Formula; Space group; System; Theory; Volume per atom [Å³ per atom]; observed
C2H4FNO; P-1; -; rev-vdW-DF2; 9; volume 9.67 Å³/atom (diffraction)
Na5H4F; R-3m; -0.5% isotropic strain within the (0001) plane; GGA-PBEsol; 13; -
CoNiAgSb4; C2/m; -1% isotropic strain within the (010) plane; GGA-PBEsol; 20; -
Tl3WO3F3; R3; at p = 8 GPa; r²SCAN; 16; -
Bi8Te3; R-3m; at 8 GPa; TPSS; 31; -
Sn9Si2C; P3m1; -; GGA-PBEsol; 29; -
cubic strontium stannate; Pm-3m; -; AM05; 13; SrSnO3 (Pnma): volume 13.07 Å³/atom (diffraction)
CaFe2BiO6; R3; ↑↓↑↓ spin stacking of (0001) planes; GGA-PBEsol; 11; -
Ta5Mn4Ni; P4/mmm; -; MACE-MPA-0 (machine-learned potential); 14; -
U2NBiSe2; P-4m2; -; SevenNet-0 (machine-learned potential); 22; -
Ti2WPt3; P3m1; at p = 9 GPa; GGA-PBEsol; 15; -
Ca2ScRuO6; C2/m; -; GGA-PBEsol; 12; -